First-principles data

## Zn₃Ti₂Hf [P4/mmm], Hf_{Ti} (q = 0) center, 24-atom cell, from the pure elements
WC results
remark: doubtful: it includes the strain energy of another functional's geometry
energy of formation: -0.06 eV

## CrSn4Se8 [R-3m], neutral B interstitial, 26-atom cell
DFT (r2SCAN) results
density of states within about 0.4 eV of the Fermi energy: 0.281 states/eV per atom
near-EF spin polarization: 23.13 %
M_tot per cell: 6.599 Bohr magnetons
maximum local spin moment: 3.409 Bohr magnetons

## ZnMg₂O₃ [Cmmm], (010) surface, 19.1 Å film
DFT (PBEsol) results
ionization potential: 4.48 eV

## ordered Cd₀.₆Hg₀.₄S₀.₈Se₀.₂ [I4̄m2], (100) surface, 8.3 Å film
DFT (r2SCAN) results
electron affinity (EA): 4.55 eV

## AlCo₂Ta [Fm3̄m]
optB88-vdW results
density of states within about 0.4 eV of the Fermi energy: 0.536 states/eV per atom
near-EF spin polarization: -0.40 %
maximum local spin moment: 0.984 Bohr magnetons
lab value: ordered moment = 0.75 μB (for Co)

## K4GaBr5 [I4], neutral Br vacancy (6-fold site), 30-atom cell
DFT (PBEsol) results
M_tot per cell: 1 Bohr magnetons
maximum local spin moment: 0.209 Bohr magnetons

## Hf4NbCN4 [R3m], neutral Hf vacancy (site 2 of 4), 30-atom cell, from the pure elements
hybrid DFT (HSE06) results
remark: doubtful: it includes the strain energy of another functional's geometry
energy of formation: 3.43 eV

## SrHOI [P6₃mc], Te_{I} center, 1 in 8
hybrid DFT (HSE06) results
calculated largest Eg near the Fermi energy: 3.033 eV
calculated HOMO-LUMO energy gap ΔEHL: 0.000 eV
M_tot per cell: 1 Bohr magnetons
maximum local spin moment: 0.563 Bohr magnetons

## Al₅Mo [R3̄c], In_{Mo} center, 1 in 8
r2SCAN+SOC results
substitutional energy: 3.95 eV

## ordered ZnTe₀.₅Se₀.₅ [P4mm]
rVV10 results
calculated VBM–CBM gap: 0.64 eV
lab value: ZnTe0.5Se0.5 (alloy, F-43m): band gap = 2.3 eV

## FeMg₂O₄ [Fddd], Oᵢ (q = 0) center, 28-atom cell, from the pure elements
DFT (PBEsol) results
remark: doubtful: it relaxed to a cell whose proportions differ from the given one's by over 8%
energy of formation: 1.52 eV

## Y2HfN3 [P-3m1]
hybrid DFT (HSE06) results
density of states within about 0.2 eV of the Fermi energy: 0.158 states/eV per atom

## VZrI₆ [P3̄1m], Va_{I} (q = 0) center, 24-atom cell
rVV10 results
remark: not the ground state
M_tot per cell: 8 Bohr magnetons
maximum local spin moment: 2.523 Bohr magnetons

## Pd2NiAu [R-3m], (11-20) surface, 4.1 Å film
hybrid DFT (HSE06) results
remark: doubtful: the cells may be in different spin or electronic states, so their differences needn't come from the stated change
WF: 4.69 eV

## BiSnInMg [P4mm], (110) surface, 14.6 Å film
DFT-LDA results
remark: doubtful: it includes the strain energy of another functional's geometry
surface energy γ: 0.50 J/m2

## CuCo₄Ti₅ [P4/mmm], (110) surface, 4.1 Å film
DFT (r2SCAN) results
remark: doubtful
surface energy γ: 2.07 J/m2

## CoCrP [Pnma]
PBEsol+DMFT results
long-time d-shell moment in the paramagnet (maximum over sites): 1.269 Bohr magnetons
largest unscreened (instantaneous) d-shell local moment: 2.320 Bohr magnetons
ratio of the quasiparticle effective mass to the band mass: 2.307

## Sn₂Zn₂Y [Cmcm], (001) surface, 6.5 Å film
optPBE-vdW results
remark: doubtful: it includes the strain energy of another functional's geometry
surface energy γ: 0.86 J/m2

## RuCoCu2 [P4/mmm], (110) surface, 3.5 Å film
PBEsol+SOC results
calculated VBM–CBM gap: 0.00 eV

## Co5GaAl4 [P4/mmm]
SevenNet-l3i5 (machine-learned potential) results
ΔEf: -0.58 eV per atom

## Sc2Hf3N4 [P-3m1], (10-11) surface, 8.1 Å film
hybrid DFT (HSE06) results
calculated VBM–CBM gap: 0.00 eV

## ordered Hf₀.₅Zr₀.₅TaSe₄ [Cm], Nb_{Ta} center (site 2 of 2), 1 in 4
r2SCAN+rVV10 results
substitutional energy: -0.13 eV

## Pt₃CoSe₈ [R3̄m], Pd_{Pt} center, 16.7% Pd
DFT-LDA results
density of states within about 0.4 eV of the Fermi energy: 0.415 states/eV per atom

## GaZnIrTi [F4̄3m], (110) surface, 12.9 Å film
DFT (r2SCAN) results
WF: 4.52 eV

## TiWCN [P3], neutral W vacancy (next to 3 C and 3 N), 36-atom cell
DFT (r2SCAN) results
remark: doubtful: the cells may differ in a second way, such as a distortion that only some of them made, so their differences needn't come from the stated change
density of states within about 0.4 eV of the Fermi energy: 0.375 states/eV per atom

## Sn₂AuPdLa [P2₁/m]
PET-OMat-S (machine-learned potential) results
remark: without LO-TO splitting
maximum zone-center phonon frequency (no LO-TO splitting): 197 cm-1

## Cd3ZnS2Te2 [Pm], neutral Cd vacancy (site 1 of 3), 32-atom cell, from the pure elements
optPBE-vdW results
remark: doubtful: it includes the strain energy of another functional's geometry
energy of formation: 2.67 eV

## Ti2Co3Al2 [R3m], (11-20) surface, 5.5 Å film
PET-OMat-S (machine-learned potential) results
remark: doubtful: the cells may differ in a second way, such as a distortion that only some of them made, so their differences needn't come from the stated change
surface energy γ: 1.46 J/m2

## pseudobrookite-type TiSc₂O₅, (001) surface, 10.0 Å film
HSE03 results
ionization potential: 8.25 eV

## Mg2SiO4 [Cmc21], Re substituting for Si, 1 in 6
DFT (r2SCAN) results
a: 2.809 angstrom
b-axis lattice constant: 9.451 angstrom
unit-cell edge length c: 9.472 angstrom
⟨d⟩ from the doped site to its 6 NNs: 2.016 angstrom
relative change in mean atomic volume: 3.596 %

## Y2VPO8 [I-4m2], N substituting for O (next to 1 P), 1 in 24
DFT (r2SCAN) results
a: 7.045 angstrom
unit-cell edge length c: 6.164 angstrom
d_avg (doped site to nearest atom): 1.635 angstrom
relative change in mean atomic volume: 0.581 %

## PdCl2, neutral Pd-on-Cl antisite in a sheet, 36-atom cell, Pd-rich
hybrid DFT (HSE06) results
energy of formation: 2.07 eV